PET-OMAD-S (machine-learned potential) run on HfVB2 (space group Pmn21) finished: lowest q = 0 optical phonon frequency ν_opt (minus sign if imaginary) = 149.3 1/cm
SevenNet-0 (machine-learned potential) run on TiNi3 (space group Pm-3m), on the lattice of FeNi3 (remark: without LO-TO splitting) finished: maximum zone-center phonon frequency (no LO-TO splitting) = 295 1/cm
r2SCAN run on TiVN2 (space group Pmm2) finished: DOS near EF (about ±0.2 eV) = 0.750 states/eV per atom, average electron speed at the Fermi level = 2.191 10⁵ m/s
PBEsol0 run on ordered GaP0.25As0.75 (space group Amm2) finished: theoretical VBM–CBM gap = 1.73 eV; vs observed: GaP0.25As0.75 (alloy, F-43m): band gap 1.72 eV (film, photoluminescence)
PBE run on Y2Sc2AlN5 (space group Cm) finished: theoretical minimum direct energy gap = 0.915 eV
r2SCAN run on BaPb3 (space group R-3m), -1.5% biaxial strain in the (0001) plane finished: lattice parameter a = 7.283 Å, c = 26.33 Å, ρ = 9.379 g/cm³, mean nearest-neighbour distance = 3.365 Å, shortest Pb–neighbor distance in the first coordination shell = 3.154 Å, first-shell Pb bond distance (max.) = 4.129 Å; vs observed: unstrained BaPb3 (Mg3In type, R-3m): density 9.62 g/cm³ (single crystal, X-ray density, single-crystal X-ray diffraction); unstrained BaPb3 (hR9, R-3m): a = 7.287, c = 25.77 Å
MACE-MPA-0+D3(BJ) (machine-learned potential) run on cubic aluminum phosphide, -1.5% uniaxial strain along [001] finished: volume per atom = 20.1 Å^3/atom
rev-vdW-DF2 run on PbBrI (space group P3m1), +0.8% biaxial strain in the (0001) plane (remark: without LO-TO splitting) finished: maximum zone-center phonon frequency (no LO-TO splitting) = 114 1/cm
BLYP run on CaCu5 (space group P6/mmm) finished: DOS near EF (about ±0.2 eV) = 0.405 states/eV per atom
PET-OMAD-S (machine-learned potential) run on Mg3SeTe2 (space group P3m1) finished: bulk elastic modulus = 37 GPa
LDA run on half-Heusler LuPtBi (space group F-43m) finished: lowest q = 0 optical phonon frequency ν_opt (minus sign if imaginary) = 123.5 1/cm
PBEsol run on ordered Hf0.5Zr0.5O2 (space group I41/a) (remark: doubtful) finished: direction-averaged hole mass mh (harmonic mean) = 1.553 m_e
PBEsol run on Ba3Pb2O7 (space group I4/mmm) finished: volume per atom = 16.7 Å^3/atom
MS2 run on YCo2Ge2 (space group I4/mmm) finished: DOS near EF (about ±0.2 eV) = 0.351 states/eV per atom
HSE06 run on ordered MnPS1.5Se1.5 (space group R3), +1% biaxial strain in the (0001) plane, other dimensions held finished: magnetization M = 0.00 μB/atom
PBE run on MoNbAl4 (space group P2), at 2.5 GPa finished: first-shell Mo bond distance (max.) = 3.116 Å, change in cell volume = -1.847 %
GW (G₀W₀@PBE) run on HfSSe (space group P3m1), +1% biaxial strain in the (0001) plane finished: theoretical VBM–CBM gap = 1.45 eV
PET-OMat-S (machine-learned potential) run on Hg2Zn3S2Se3 (space group R3m) finished: lowest q = 0 optical phonon frequency ν_opt (minus sign if imaginary) = 23.30 1/cm
vdW-DF-cx run on PbTiSb2 (space group R3m), -1.2% uniaxial strain along [0001] finished: volume per atom = 35.7 Å^3/atom
PBEsol run on sodium niobate (space group P4mm) finished: ρ = 4.404 g/cm³, mean nearest-neighbour distance = 2.038 Å, lattice parameter a = 3.916 Å, c = 4.029 Å, smallest separation between any niobium atom and another atom = 1.845 Å; vs observed: NaNbO3 (lueshite, Pbcm): density 4.575 g/cm³ (X-ray density)
PBE run on Nb2CN (space group R-3m), +3.6% biaxial strain in the (0001) plane, other dimensions held finished: DOS near EF (about ±0.2 eV) = 0.478 states/eV per atom
EAM (force field) run on Ta2WMo2 (space group I4mm) finished: volume per atom = 16.6 Å^3/atom
PBE run on Ga2PAs (space group P3m1) (remark: without LO-TO splitting) finished: maximum zone-center phonon frequency (no LO-TO splitting) = 336 1/cm
PBEsol run on FePtPd6 (space group P4/mmm), on the lattice of FePtNi6 finished: DOS near EF (about ±0.2 eV) = 0.996 states/eV per atom, spin polarization near the Fermi level = -5.35 %, maximum local spin moment = 2.749 Bohr magnetons